Calculated properties

We ran DFT-PBEsol on Ca4AgSnN2 (No. 38) and found that its V/N is 20.7 Å³/atom.
When In3AlP2Sb2 (No. 156) is calculated with PET-OMAD-S (machine-learned potential), the V/N is 28.3 Å³/atom.
We ran MACE-MPA-0 (machine-learned potential) on SnZn3Se3Te (No. 160) and found that its V/N is 28.1 Å³/atom.
We ran DFT-r2SCAN on GaAlAs2 (No. 115) and found that its V/N is 22.8 Å³/atom.
When Al3N2As (I-4m2) (-1.5% biaxial strain in the (001) plane) is calculated with PET-OMAD-S (machine-learned potential), the V/N is 13.6 Å³/atom.
We ran HSEsol on Au2GaAl2 (No. 36) and found that its V/N is 17.3 Å³/atom.
We ran DFT-PBEsol on In2Al3As4Sb (No. 44) and found that its V/N is 26.2 Å³/atom.
When Ir2CoPdSi2 (No. 156) (-2% (0001) biaxial strain) is calculated with DFT-r2SCAN, the V/N is 13.0 Å³/atom.
We ran SevenNet-0 (machine-learned potential) on CoFe (No. 12) and found that its V/N is 11.2 Å³/atom. Experiment gives CoFe (Pm-3m) a volume of 11.66 Å³/atom (diffraction).
We ran WC on LiHSe (No. 9) and found that its V/N is 17.7 Å³/atom.
When PbBrCl (Cmmm) is calculated with DFT-r2SCAN, the V/N is 36.0 Å³/atom.
When In7NAs6 (No. 160) (-0.8% (0001) biaxial strain) is calculated with DFT-PBEsol, the V/N is 26.0 Å³/atom.